Computed values

| Crystal | Symmetry | Case | Theory | Remark | Largest spin moment on one atom [μB] | experimental value |
|---|---|---|---|---|---|---|
| NbO₈V₃ | C222 | - | DFT-PBEsol | doubtful | 1.300 | - |
| As₂Mn₂Sr | P3̄m1 | +1.6% biaxial strain in the (0001) plane, other dimensions held | BLYP | - | 4.014 | As2Mn2Sr (P-3m1): ordered moment 3.6 μB (for Mn, give or take 0.2, at 5 K, by neutron diffraction, on a single crystal) |